DFT results

orthorhombic HfPbS3 (Pnma) by LDA => volume per atom 22 Å³ per atom; vs lab value: volume 23.40 Å³/atom (diffraction)
hexagonal antiperovskite Ba3BiN by SevenNet-0 (machine-learned potential) => volume per atom 36 Å³ per atom
tetragonal InKTe2 (I4/mcm) by PET-OMAD-S (machine-learned potential) => volume per atom 33 Å³ per atom; vs lab value: volume 33.78 Å³/atom (296 K, diffraction)
ZnTe (F-43m) by bond-order (force field) => volume per atom 27 Å³ per atom; vs lab value: volume 28.22 Å³/atom (diffraction)
trigonal COZr6 (P312) by r²SCAN => volume per atom 19 Å³ per atom
trigonal GeMgN2 (P3m1) by PBEsol => volume per atom 12 Å³ per atom
monoclinic ordered Ge1.5Sn1.5N4 (Pm) by PBEsol+D3 => volume per atom 14 Å³ per atom
monoclinic ordered MgSn0.5Si0.5N2 (Pm) by PBE => volume per atom 13 Å³ per atom
Y2GeI2 (R-3m) by r²SCAN+rVV10 => volume per atom 32 Å³ per atom
PdNiGeSi (Pmn21) by MACE-MPA-0 (machine-learned potential) => volume per atom 14 Å³ per atom
orthorhombic ordered Hf0.5Zr0.5O2 (Pmmn) by PET-OMat-S (machine-learned potential) => volume per atom 11 Å³ per atom
cubic FeNi (Pm-3m) by PBEsol => volume per atom 11 Å³ per atom; vs lab value: FeNi (P4/mmm): volume 11.49 Å³/atom (diffraction)
orthorhombic ordered Sb2S1.5Se1.5 (Pmc21) by MACE-MPA-0+D3(BJ) (machine-learned potential) => volume per atom 25 Å³ per atom
monoclinic ordered GeS0.5Te0.5 (Cm) by PET-MAD-S 1.6 (machine-learned potential) (remark: doubtful: it relaxed to a cell whose proportions differ from the given one's by over 8%) => volume per atom 25 Å³ per atom
wurtzite CdS (P63mc) by PET-MAD-S 1.6 (machine-learned potential) => volume per atom 25 Å³ per atom; vs lab value: volume 25.12 Å³/atom (diffraction)
Li4GeSiS6 (Cm) by PBE => volume per atom 21 Å³ per atom
AgAlSeTe (Cc) by PET-OMat-S (machine-learned potential) => volume per atom 28 Å³ per atom
monoclinic ordered ZnSi0.5Ge0.5N2 (Pc) by PET-MAD-S 1.6 (machine-learned potential) => volume per atom 11 Å³ per atom
orthorhombic Ge2NiTi (Pmn21) by r²SCAN => volume per atom 15 Å³ per atom
3R-MoSe2 by rVV10 => volume per atom 21 Å³ per atom
Bi4Sb4S6Te3Se3 (Pm) by PBE+D3(BJ) => volume per atom 27 Å³ per atom
monoclinic MoTe8W2Zr (Pm) by PBE+D3(BJ) => volume per atom 25 Å³ per atom
CdSnTe3 (R3m) by PBE => volume per atom 31 Å³ per atom
cubic ordered Si0.875Ge0.125 (P-43m) by PBEsol => volume per atom 20 Å³ per atom